Q: What does LDA give for Se2SnZn (space group #160)?
A: The calculated direct band gap is 0.485 eV.

Q: What does PBE0@PBE give for a (10-10) film of InN (about 12 Å thick, with Ga for the outermost In)?
A: The calculated direct band gap is 1.468 eV.

Q: What does HSE06@PBE give for ordered GaSe0.5S0.5 (space group #31)?
A: The calculated direct band gap is 2.453 eV.

Task: estimate the GLLB-SC result for BiSeCl (space group Pnma).
Answer: calculated direct band gap 2.935 eV

Q: What does PBE+D3(BJ) give for a sheet of Ga4TeSe3 (space group P2/m) (1 layer)?
A: The calculated direct band gap is 1.625 eV.

Task: estimate the LDA result for the scheelite LaNbO4 (001) surface (thickness t = 14.7 Å).
Answer: calculated direct band gap 3.905 eV
In the lab, bulk LaNbO4 (monoclinic fergusonite, C2/c) shows a band gap of 4.35 eV (powder, UV-vis diffuse reflectance).

Q: What does HSE give for a (100)-oriented slab of ordered AlP0.6As0.4 (thickness ≈ 8 Å, indexed as {110} in the underlying cubic cell, N substituted for the outermost As)?
A: The calculated direct band gap is 2.223 eV.

Q: What does PBE+D3(BJ) give for a 2D sheet of P2Pd3S8 (space group #164) (1 layer thick)?
A: The calculated direct band gap is 1.855 eV.

Q: What does optB88-vdW give for Zn3S2Se (space group Imm2)?
A: The calculated direct band gap is 1.652 eV.

Q: What does GGA-PBE give for rutile GeO2 (space group P42/mnm)?
A: The calculated direct band gap is 1.330 eV.
Measurements on it find an optical gap of 5.35 eV (rutile, direct-allowed transition).

Task: estimate the PBE+D3(BJ) result for SSb2Te2 (space group #160).
Answer: calculated direct band gap 0.441 eV

Q: What does PBE0@PBE give for a 2D sheet of 4H-S2Sn (thickness of 2 layers)?
A: The calculated direct band gap is 3.193 eV.
In experiments on bulk S2Sn (CdI2 type, P-3m1), the smallest direct gap is 2.88 eV (single crystal, forbidden direct transitions, optical absorption).